First-principles data

[r²SCAN] Ca3FeNb2O9 in P-3m1: energy of formation = -2.86 eV/atom
[GFN1-xTB (tight binding)] 2H-tungsten disulfide, +0.75% [11-20] uniaxial strain: volume = 17.2 Å³/atom; vs observed: unstrained WS2 (P63/mmc): volume 17.68 Å³/atom (diffraction)
[GGA-PBEsol] C4HfNb2Ta in P2/m, No. 10: energy of formation = -0.75 eV/atom
[r²SCAN+D3(BJ)-ATM] Hf3O8Sn in P2, No. 3: mean electronic relative permittivity = 4.316, long-wavelength refractive index (mean over directions) = 2.078
[vdW-DF-cx] WTiMo2Te8 in Pmm2 (remark: doubtful: it includes the strain energy of another functional's geometry): energy of formation = -0.27 eV/atom
[r²SCAN+rVV10] HfPtS2Se2 in C2/m, No. 12: hole mass (harmonic mean over directions) = 0.430 m_e
[optB88-vdW] Sr4AsSbBr2 in P2/m: volume = 34.8 Å³/atom
[r²SCAN] Ba2Bi2O2Te3 in C2/m, No. 12: static permittivity = 41.1
[HSE06+D3(BJ)] Al2O6SnZn in P-3m1, No. 164, lattice fixed to that of CdAl2SnO6: calculated band gap = 0.50 eV
[PET-OMAD-S (machine-learned potential)] AuH5Na2 in I4mm, No. 107 (remark: without LO-TO splitting): top optical phonon = 1986 cm-1
[GGA-PBEsol] Cd3ZnTe3S in Pmm2: calculated band gap = 0.36 eV
[WC] BaLaPd2Sb2 in P-3m1, No. 164: volume = 27.2 Å³/atom